First-principles data

Calculations on the (100) face of α-CdSO4 (Pmn21) (t_film = 9.9 Å) with PW91 (remark: doubtful: it includes the strain energy of another functional's geometry) yield a surface energy per unit area of 0.33 J/m².

With PBE+D3(BJ), we obtain for an As substitutional on S (next to 3 Cr) in CrWS2Se2 (P3m1) (biaxial ε∥ = -2% on (0001), doping level 1/8) a unit-cell parameter a of 3.097 Å, a unit cell dimension c of 12.29 Å, a mean distance between the dopant and its 3 nearest neighbours of 2.419 Å and a volume change per atom of -0.968 %.

With PW91, we obtain for a neutral O vacancy (site 6 of 6) in ordered Hf0.75Zr0.25O2 (Pmm2) (pure-element reservoirs, 24-atom supercell) (remark: doubtful: it includes the strain energy of another functional's geometry) a formation energy E_f of 6.05 eV.

With PBE, we obtain for a Sc substitutional on Ga (site 3 of 3) in ordered Ga1.5Al0.5O3 (Cm) (substituted fraction x = 1/9) (remark: doubtful: it includes the strain energy of another functional's geometry) an energy of substitution of -3.78 eV.

With PBE0@PBE, we obtain for the (11-20) face of ordered Ga0.75Al0.25As (P3m1) (t_film = 8.1 Å) a theoretical lowest direct bandgap of 2.789 eV. When Ga0.75Al0.25As (alloy, F-43m) is measured, the band gap is 1.81 eV (film, 300 K, direct, reflectivity).

With r²SCAN+rVV10, we obtain for TiTa2C3 (C2/m) (-0.75% in-plane biaxial strain, (11-20)-oriented (pseudocubic {110})) a DOS near EF (about ±0.4 eV) of 0.295 states/eV per atom.

With rVV10, we obtain for a Ga substitutional on Ge (site 1 of 2) in ScGe2SbTe5 (P3m1) (substituted fraction x = 1/8) a unit-cell parameter a of 4.278 Å, a unit cell dimension c of 17.34 Å, a mean distance between the dopant and its 6 nearest neighbours of 3.080 Å and a volume change per atom of 0.038 %.

Calculations on the (110) face of SnSi2 (Imma) (H-terminated 9.7 Å slab) with PBE yield an E_vac − E_VBM of 4.80 eV.

Calculations on LiGaO2 (P4/mmm) with MACE-MPA-0 (machine-learned potential) yield an average volume per atom of 8.7 Å3/atom. Experiment gives LiGaO2 (Pna21) a volume of 10.75 Å³/atom (diffraction).

With LDA, we obtain for an Al substitutional on Au in InCuAuCo (F-43m) (25% Al doping) a DOS near EF (about ±0.4 eV) of 0.661 states/eV per atom.

With PBEsol, we obtain for chalcopyrite GaCuSe2 (I-42d) a unit-cell parameter a of 5.569 Å and a unit cell dimension c of 11.07 Å. In experiments on it, a = 5.61, c = 11 Å (chalcopyrite, 298 K).

Calculations on Al10InMg (C2/m) with r2SCAN (remark: doubtful: it includes the strain energy of another functional's geometry) yield an energy of mixing ΔE_mix (reference states: InAl5 and MgAl5, both in space group P2/m) of -12.24 meV/atom.

Calculations on a sheet of In5GaTe5Se with SCAN yield an E_vac − E_VBM of 5.66 eV.

Calculations on a neutral O vacancy in AgFeC2O6 (R-3) (30-atom cell) with PBE (remark: not the ground state) yield a total magnetic moment per cell of 13 μ_B and a maximum local spin moment of 3.464 μ_B.

With PBE, we obtain for the (111) face of RuGe2 (Fm-3m) (t_film = 16.9 Å) (remark: doubtful: it includes the strain energy of another functional's geometry) a surface energy per unit area of 0.61 J/m².

Calculations on a Mo substitutional on W in WIrO5 (Amm2) (substituted fraction x = 1/4) with r2SCAN yield an energy of substitution of 0.71 eV.

Calculations on zinc-blende GaP (F-43m) with PBE yield a theoretical band gap of 1.60 eV. When it is measured, the band gap is 2.24 eV (p-type).

With PW91, we obtain for a sheet of BAs (P3m1) (2 layers) an electron band mass of 0.32 m₀.

Calculations on SnSSe (Imma) with r²SCAN+D3(BJ) yield a theoretical lowest direct bandgap of 0.736 eV.

Calculations on the (11-20) face of Ga2PBi (R3m) (t_film = 8.4 Å) with PBEsol yield an E_vac − E_VBM of 4.55 eV.

With LDA, we obtain for a Cd substitutional on Na (site 1 of 3) in TiNa4P2O9 (Cmme) (substituted fraction x = 1/8) a theoretical widest gap in the density of states around EF of 3.399 eV and a theoretical HOMO-LUMO gap of 0.000 eV.

Calculations on a neutral Ta vacancy (site 1 of 2) in ordered TaW0.5Mo0.5S4 (Pmm2) (periodic cell with 24 atoms) with r²SCAN+D3(BJ) yield an average outward breathing displacement of the defect's nearest neighbours of 0.045 Å and a displacement d_max of the most displaced host atom of 0.100 Å.

With PBE, we obtain for the (11-20) face of Mo6W (R-3) (t_film = 11.7 Å) a theoretical band gap of 0.00 eV.

Calculations on Sb substituting for Sn (site 2 of 2) in TiSn2S3Se3 (P3m1) (1 in 8) with PBE+D3(BJ) (remark: doubtful: the moment doesn't fit the electron count, so bands are partly filled on this k-mesh) yield a total magnetic moment per cell of 0.556 μ_B and a maximum local spin moment of 0.067 μ_B.